DFT results

[PBE] Cd3STe2 in P-3m1: volume = 26.1 Å^3/atom
[PBEsol] NbTi5O12 in C2/m, -2.4% biaxial strain in the (001) plane: volume = 10.3 Å^3/atom
[PBE] Ni2InSb in Pmn2_1, orthorhombic, ε_[010] = +1.5%, uniaxial: volume = 17.0 Å^3/atom
[PET-OMat-S (machine-learned potential)] RuCuAl2 in P4/mmm: volume = 13.4 Å^3/atom
[PBEsol] GeSSe in Cc, monoclinic: volume = 25.2 Å^3/atom
[MACE-MPA-0 (machine-learned potential)] Ag2S in Cmcm, orthorhombic (remark: doubtful: it relaxed to a cell whose proportions differ from the given one's by over 8%): volume = 23.0 Å^3/atom; vs expt.: Ag2S (P21/c): volume 18.93 Å³/atom (diffraction)
[PBEsol] Mn2Co2N in Cmmm, orthorhombic, ε_[100] = +0.5%, uniaxial: volume = 10.0 Å^3/atom
[WC] RuIr in R-3m, rhombohedral: volume = 13.8 Å^3/atom
[PET-OMAD-S (machine-learned potential)] RuAl2B6 in R-3m, R-3m order with 42% unlike pairs: volume = 8.4 Å^3/atom
[MACE-MPA-0 (machine-learned potential)] ScGaAl6N8 in C2/m, monoclinic: volume = 9.1 Å^3/atom
[PET-MAD-S 1.6 (machine-learned potential)] PdAg2ZnAl4 in Amm2, orthorhombic, (010) in-plane biaxial strain of -1.6%: volume = 15.9 Å^3/atom
[PBE] CdCu3S3Se in Amm2, orthorhombic: volume = 20.2 Å^3/atom
[MACE-MPA-0 (machine-learned potential)] GaAl2Sb3 in P3m1, trigonal: volume = 29.9 Å^3/atom
[PBEsol] cubic BaTiO3 in Pm-3m, +3% uniaxial strain along [001]: volume = 12.8 Å^3/atom; vs expt.: unstrained BaTiO3 (Pm-3m): volume 12.86 Å³/atom (diffraction)
[r2SCAN+rVV10] BeAg2SiC2 in P-6m2: volume = 12.7 Å^3/atom
[PET-OMat-S (machine-learned potential)] MoGa4 in Immm, orthorhombic, under 4 GPa pressure: volume = 17.0 Å^3/atom